Computed values

compound  space group  case  experimental value  functional  remark  result
orthorhombic Y₂BiSbO₇  Imma  -  -  DFT (PBE)  doubtful  reciprocal of the direction-averaged inverse hole effective mass 1.807 mₑ
Si7C3  R3m  -  -  PET-OMAD-S (machine-learned potential)  -  shear modulus (VRH average) 64.43 GPa; aggregate Young's modulus Y (VRH) 164.7 GPa; isotropic Poisson ratio (VRH) 0.278; empirical-model Hv 9.729 GPa; polycrystalline longitudinal elastic wave velocity vl 8.531 km s⁻¹; isotropic aggregate VS 4.731 km s⁻¹
SnSSe  P3m1  +1.6% biaxial strain in the (0001) plane  -  LDA (VWN)  -  reciprocal of the direction-averaged inverse hole effective mass 1.023 mₑ
cubic SbRb3  Fm-3m  -  -  SCAN  -  volume 42.7 A^3/atom
orthorhombic La₃NbO₇  Cmcm  -  La3NbO7 (phase not stated): band gap 3.9 eV (powder)  HSE06@PBE  -  calculated bandgap energy 4.78 eV
NiAs-type CrTe  P63/mmc  -3% biaxial strain in the (0001) plane, other dimensions held  -  DFT (PBEsol)  -  nearest-neighbor distance averaged over all atoms 2.696 angstrom; shortest Cr–X distance (X in the first shell) 2.696 angstrom; longest center-to-vertex distance in the Cr coordination polyhedron 2.953 angstrom
monoclinic Er₂Ti₆Fe₇In₁₅  C2  -  -  DFT (PBE)  -  E_form 0.03 eV/atom
orthorhombic GaAl₂As₃  Imm2  under biaxial strain of +3% in the (001) plane, other dimensions fixed  -  rev-vdW-DF2  -  conduction-band effective mass 0.06 mₑ
orthorhombic MnPtTe₂  Imm2  +3.6% (001) biaxial strain  -  PET-OMat-S (machine-learned potential)  -  strain energy 13.37 meV per atom; half-trace of the in-plane stress tensor (compression negative) 2.479 GPa
baddeleyite-type HfO₂  -  -1.5% (010) biaxial strain  -  WC  -  conduction-band effective mass 1.16 mₑ
trigonal In₃Ga₂AlN₆  P3m1  uniaxially strained by +3% along [112̄0], zero transverse strain  -  DFT (PBEsol)  -  strain energy 8.704 meV per atom; applied uniaxial stress (σ > 0 for tension) 7.082 GPa
hexagonal InScSe₃  P6₃/mmc  -  -  r2SCAN+rVV10  -  conduction-band effective mass 0.10 mₑ
TiVSi4  Amm2  -  -  DFT (PBE)  -  N(E) within ~0.2 eV of EF 0.527 states/eV per atom
InAl3O6  R3  -  -  SevenNet-0 (machine-learned potential)  -  E_form -2.62 eV/atom
wurtzite GaAs  P63mc  -  GaAs (P63mc): highest zone-centre phonon 267 cm⁻¹ (nanostructure, Raman scattering at room temperature)  CHGNet 0.3.0 (machine-learned potential)  without LO-TO splitting  highest-frequency Γ mode without LO–TO splitting 109 1/cm
Zn6P3As  R-3m  -  -  r2SCAN meta-GGA  -  N(E) within ~0.2 eV of EF 0.103 states/eV per atom
orthorhombic BiSbO₄  Cmmm  uniaxial strain ε = +1.6% along [001]  -  GW (G0W0 from PBE)  -  calculated bandgap energy 1.57 eV
orthorhombic Ag₂S  Cmcm  uniaxial strain ε = +1.5% along [100]  -  MACE-MPA-0+D3(BJ) (machine-learned potential)  doubtful: it relaxed to a cell whose proportions differ from the given one's by over 8%  strain energy 0.907 meV per atom; applied uniaxial stress (σ > 0 for tension) 1.005 GPa
CsK2V8O17  Cm  -  -  r2SCAN meta-GGA  -  magnetization M 0.32 μB per atom
Sn₃Se₅S  -  freestanding sheet, in-plane εxx = εyy = +1%  -  DFT (PBEsol)  -  strain energy 1.630 meV per atom; mean normal membrane stress (tension positive) 0.784 N/m
cubic Zn₃O₄  Fd3̄m  -  -  PET-MAD-S 1.6 (machine-learned potential)  -  compression modulus 153 GPa
trigonal ReMoS₄  P3̄m1  -  -  DFT-LDA  -  calculated bandgap energy 0.00 eV
monoclinic Pt₂TeSe₃  P2/m  -1% (001) biaxial strain  -  r2SCAN+D3(BJ)  -  strain energy 2.001 meV per atom; half-trace of the in-plane stress tensor (compression negative) -1.513 GPa
tetragonal ZrGeO₄  P4̄m2  12 GPa  -  DFT-LDA  doubtful  reciprocal of the direction-averaged inverse hole effective mass 2.117 mₑ
rhombohedral La₂HfCo₁₆  R3m  -  -  DFT (PBE)  -  volume 13.5 A^3/atom
tetragonal AgIn  P4/mmm  -  -  PW91  -  volume 21.4 A^3/atom
hexagonal Au₂AgSi  P6̄m2  0.5 GPa  -  DFT-LDA  -  N(E) within ~0.4 eV of EF 0.337 states/eV per atom
triclinic SiPCl  P1  uniaxial strain ε = +1.6% along [001]  -  r2SCAN+D3(BJ)  doubtful  conduction-band effective mass 0.81 mₑ
monoclinic Mg₂Zn₃O₅  Cm  -  -  rigid-ion Morse (force field)  -  shear modulus (VRH average) 34.62 GPa; aggregate Young's modulus Y (VRH) 95.88 GPa; isotropic Poisson ratio (VRH) 0.385; polycrystalline longitudinal elastic wave velocity vl 6.371 km s⁻¹; isotropic aggregate VS 2.757 km s⁻¹; Debye temperature derived from elastic moduli 406.8 K
cubic Fe₃AlH  Pm3̄m  FM state  -  DFT (PBEsol)  -  N(E) within ~0.4 eV of EF 0.770 states/eV per atom; spin polarization ratio near the Fermi energy -63.59 %; maximum local spin moment 2.062 Bohr magnetons
orthorhombic Pb₂SnTiS₆  Amm2  -  -  rSCAN  -  conduction-band effective mass 1.14 mₑ
WMoS3Se  P3m1  -3% uniaxial strain along [1-100]  -  PET-OMat-S+D3(BJ) (machine-learned potential)  -  volume 17.8 A^3/atom